Simulation summary

Measurements on GaPO4 (trigonal, P3121) find a formation enthalpy of -1413 kJ/mol. vdW-DF-C09 predicts that CrVO4-type gallium orthophosphate has a formation enthalpy of -2.22 eV per atom.

PET-OMAD-S (machine-learned potential) gives Cu3Sn in P63/mmc (-2% biaxial strain in the (0001) plane) a lowest Γ-point phonon frequency excluding acoustic modes (imaginary reported as negative) of 94.66 1/cm.

PET-OMat-S (machine-learned potential) predicts that CaAl₃Ge in Cm (remark: doubtful) has a bulk modulus B_0 of 56 GPa.

PBEsol gives Mg₂SO in Cmmm (shear strain of +5.4% between the [010] and [100] directions) an elastic strain energy of 1.870 meV atom⁻¹ and a tangential stress of 0.650 GPa.

optB88-vdW gives Cu₁₀InSn in C2/m (remark: doubtful: it includes the strain energy of another functional's geometry) a formation enthalpy of 0.05 eV per atom.

PBEsol predicts that SrSn₂S₃ in P3̄m1 has a conduction-band effective mass of 0.20 m₀.

r²SCAN+SOC predicts that TiTa₂Nb₅ in I4/mmm has a formation enthalpy of 0.02 eV per atom.

MACE-MPA-0 (machine-learned potential) predicts that LiPd₂H in Fd3̄m has a formation enthalpy of -0.14 eV per atom.

r²SCAN+rVV10 predicts that Cd₂MnS₃ in P6₃mc (remark: not the ground state) has a largest atomic spin magnetic moment of 4.459 Bohr magnetons.

HSE06 gives Ga₃BP₃As in Amm2 (at the lattice parameters of Ga₃BP₃Sb) a theoretical direct band gap of 1.552 eV.

WC gives InGaAl2N3P in Pm an average DOS within approximately ±0.2 eV of the Fermi level of 0.062 states/eV per atom.

HSE06 gives MgZr₃ in I4/mmm (remark: without LO-TO splitting) an ω_max(Γ) of 264 1/cm.

AM05 gives Rb3KH4 in Cmmm an atomic volume of 26.3 Å³ per atom.

OFR2 predicts that Cd₄S₃Te in Cmmm has a theoretical band gap E_g of 0.00 eV.

PET-OMat-S (machine-learned potential) predicts that L12-ordered PtFe₃ has a highest Γ-point phonon frequency of the simulation cell of 274.4 1/cm.

TM predicts that CaInSeS in R3m has a formation enthalpy of -1.18 eV per atom.

optB88-vdW predicts that Pd₈TeS in P4̄ has an average DOS within approximately ±0.4 eV of the Fermi level of 0.553 states/eV per atom.

r2SCAN predicts that Cd₃Zn₂SeTe₄ in I4̄m2 has a theoretical band gap E_g of 1.21 eV.

r2SCAN gives AcTlSe2 in R-3m an atomic volume of 34.6 Å³ per atom.

vdW-DF2 predicts that CoAlF₅ in Immm has a largest atomic spin magnetic moment of 2.709 Bohr magnetons.

r²SCAN+rVV10 gives Sn₂MoS₃Te₃ in P3m1 an atomic volume of 25.6 Å³ per atom.

Measurements on GaNbO4 (C2) find a volume of 12.59 Å³/atom (diffraction). LDA predicts that gallium orthoniobate (GaNbO₄) in I4̄ has an atomic volume of 24.4 Å³ per atom.

PBEsol predicts that Nb2TiMo in Fm-3m has a resistivity ρ at 300 K of 20.9 μΩ-cm.

LDA gives TiW₂Nb₃C₃ in R3 an average DOS within approximately ±0.2 eV of the Fermi level of 0.428 states/eV per atom.

r2SCAN gives Ti₃CoIr₂Al₆ in Cmmm a theoretical band gap E_g of 0.00 eV.

mBJ gives Ti₃GeO₈ in Pmmm (at the lattice parameters of Sn₃GeO₈) a theoretical direct band gap of 2.106 eV.

HSE06+D3 gives xenon(II) fluoride (XeF₂) in I4/mmm a lowest Γ-point phonon frequency excluding acoustic modes (imaginary reported as negative) of 101.2 1/cm.

r2SCAN predicts that NbAuAl in P6̄m2 has a resistivity ρ at 300 K of 70.7 μΩ-cm.

mTASK gives In₃GaSe₃S in R3m (shear strain of +4.5% between the [11̄00] and [0001] directions) a theoretical band gap E_g of 1.74 eV.

r2SCAN gives RhIn₂ in P4/mmm (at the lattice parameters of CoIn₂) (remark: without LO-TO splitting) an ω_max(Γ) of 262 1/cm.

r²SCAN+rVV10 predicts that VHfS₄ in P6̄m2 (at the lattice parameters of WHfS₄) has an average DOS within approximately ±0.2 eV of the Fermi level of 0.088 states/eV per atom, an electron spin polarization in an energy window around E_F of 59.05 % and a largest atomic spin magnetic moment of 1.122 Bohr magnetons.

PBEsol gives K₂ZrBr₅I in I4mm a theoretical direct band gap of 2.243 eV.